IrMn in #123
functional: GGA-PBEsol
mean atomic volume: 12.6 Å³/atom
measured: volume 13.53 Å³/atom (diffraction)

Mo2VReS8 in Imm2
functional: optB88-vdW
theoretical E_gap: 0.56 eV

AlIn3N4 in Amm2
functional: r²SCAN
mean atomic volume: 14.8 Å³/atom

CuZr in #221, +4.5% uniaxial strain along [111]
functional: r²SCAN
remark: without LO-TO splitting
maximum zone-center phonon frequency (no LO-TO splitting): 164 cm^-1